First-principles data

Crystal	Symmetry	Case	Functional	Remark	Result	experiment
cubic IrMnSn	No. 216	-	DFT (r2SCAN)	-	modulus of rigidity (G) 46 GPa; E-modulus 124 GPa	-
rhombohedral Ag₂Cl₂Pt₂Sb₄Sr₅	No. 166	-	DFT (r2SCAN)	-	magnetic moment 0.00 μB/atom	-
Cu2HgTeI2	Cmc21	-	r²SCAN+rVV10	-	atomic volume 29.5 Å³ per atom	-
rhombohedral La₂SeSn	No. 166	-	DFT (r2SCAN)	-	bulk modulus B0 54 GPa	-
Ca6VO8	Fm-3m	-	r²SCAN+U	-	ρ_calc 3.36 g/cm3; energy relative to competing phases 28 meV/atom	-
Ag2BeSiO4	Pca21	-	DFT (r2SCAN)	-	ρ_calc 5.92 g/cm3; energy relative to competing phases 26 meV/atom; cohesive energy per atom 5.11 eV/atom	-
triclinic Cr₇O₃₂OsPb₈	No. 1	-	DFT (r2SCAN)	-	atomic volume 14.8 Å³ per atom	-
trigonal Al₆Gd₅LaO₁₈	No. 150	-	DFT (r2SCAN)	-	formation enthalpy -3.57 eV/atom	-
monoclinic MoPt₂	No. 10	-	DFT (r2SCAN)	-	atomic volume 15.2 Å³ per atom	MoPt2 (Immm): volume = 15.06 Å³/atom (diffraction)
monoclinic Cu₃InO₆SnZn	No. 4	-	hybrid DFT (HSE06)	-	formation enthalpy -1.00 eV/atom	-
rhombohedral Co₃GaSc₂ (11-23) surface	No. 166	-	DFT (r2SCAN)	-	WF 3.83 eV	-
triclinic Cd₁₁Hg₆S₁₂Se₆Sn	No. 1	-	r²SCAN+rVV10	-	bulk modulus B0 48 GPa	-
monoclinic ordered CoSe₀.₃₇₅S₁.₆₂₅	No. 6	-	the study of a magnetic slab (r²SCAN)	-	increase in the most magnetic element's local moment at the surface -0.47 μB	-
rhombohedral AsCsGeNi₂O₇	No. 148	-	r²SCAN+U+rVV10	-	magnetic moment 0.00 μB/atom	-
trigonal I₆SnV₂	No. 164	-	r²SCAN+rVV10	the magnetic order is undecided	magnetic moment 0.67 μB/atom	-
trirutile LiO₆TaW	-	-	DFT (r2SCAN)	-	Wulff-shape surface energy Σγ_hkl A_hkl/ΣA_hkl 0.55 J/m2; proportion of the equilibrium particle surface occupied by the dominant facet type 57 %; Wulff shape flatness 2.73; equilibrium crystal shape (ECS) elongation 1; Wulff shape sphericity Ψ 0.75; 5 nm particle formation energy -2.610 eV/atom	-
tetragonal CuInLiS₄Tl	No. 82	-	an optimally tuned hybrid (PBE-based)	-	tuned fraction of short-range exact exchange 25.0 %; spread of the WF selected for tuning 0.93 Å²	-
Rh2O3	R-3c	(01-12) surface	r²SCAN+rVV10	-	ionization potential 5.03 eV	-
tetragonal Bi₄LaPd₁₅	No. 123	-	DFT (r2SCAN)	-	formation enthalpy -0.33 eV/atom	-
Ba2La2Bi3	P1	-	r²SCAN+rVV10	the magnetic order is undecided	largest atom-resolved magnetic moment 0.25 μB; net magnetization 0.04 T; magnitude of the spin polarization at the Fermi level 66 %; E(lowest non-FM order) − E(FM) 1 meV per magnetic atom	-
orthorhombic silicon ditelluride (SiTe₂)	No. 43	-	r²SCAN+rVV10	-	bulk modulus B0 19 GPa	-
tetragonal MoSiTa₂	No. 133	-	DFT (r2SCAN)	-	ρ_calc 12.49 g/cm3; cohesive energy per atom 6.92 eV/atom; density of states at the Fermi energy 0.613 per eV per atom	-
ScMn31Si8B12	Pm	-	DFT (r2SCAN)	-	modulus of rigidity (G) 116 GPa; E-modulus 279 GPa	-
monoclinic palladous sulfate (PdSO₄)	No. 15	-	hybrid DFT (HSE06)	-	calculated band gap Eg 3.16 eV	-
orthorhombic Gd₃HK₃NO₅	No. 36	-	DFT (r2SCAN)	-	formation enthalpy -2.42 eV/atom	-
WTeSe	Pnma	-	hybrid DFT (HSE06)	-	calculated Eg^dir 1.50 eV; bandgap calculated with spin–orbit coupling (SOC) 1.17 eV	-
Ni9Cu3Ge4Si2	P-62m	(11-22) surface, no spin	DFT (r2SCAN)	-	surface energy 1.38 J/m2	-
Ag2Ge5O8	P21/c	-	DFT (r2SCAN)	-	magnetic moment 0.00 μB/atom	-
DyVO4	I41/amd	-	DFT (r2SCAN)	-	atomic volume 13.2 Å³ per atom	volume = 13.42 Å³/atom (diffraction)
orthorhombic AsCaLi (210) surface	No. 62	-	r²SCAN+rVV10	-	surface energy 0.92 J/m2	-
ScTi2Tc4	R-3m	(0001) surface	DFT (r2SCAN)	-	surface energy 2.70 J/m2	-
orthorhombic Cu₂NbNi₂ (010) surface	No. 63	-	RPBE	on (010), next to Cu	dissociative adsorption barrier of gas-phase CO₂ (RPBE) 1.62 eV; CO₂ dissociation TS energy (RPBE) 1.62 eV	-